{"formula": "cristobalite-type GeO2", "sg": "P4_12_12", "case": "(110) biaxial strain, ε = +1.6%", "xc": "PBE+D3(BJ)", "volume [Å³/atom]": 14.6, "experiment": "unstrained GeO2 (P42/mnm): volume 9.20 Å³/atom (diffraction)"}
{"formula": "MoW2", "sg": "Fmmm", "case": "ε_[100] = +3%, uniaxial", "xc": "GGA-PBEsol", "electronic density of states near the Fermi level (within about 0.2 eV) [states/eV per atom]": 0.539}
{"formula": "Ru2CeSi2", "sg": "I4/mmm", "case": "(100) biaxial strain, ε = -2%", "xc": "MACE-MPA-0 (machine-learned potential)", "volume [Å³/atom]": 16.9, "experiment": "unstrained Ru2CeSi2 (I4/mmm): volume 17.15 Å³/atom (diffraction)"}
{"formula": "SnSi2O6", "sg": "C2", "case": "(010) biaxial strain, ε = +1.2%", "xc": "rigid-ion Morse (force field)", "volume [Å³/atom]": 15.2}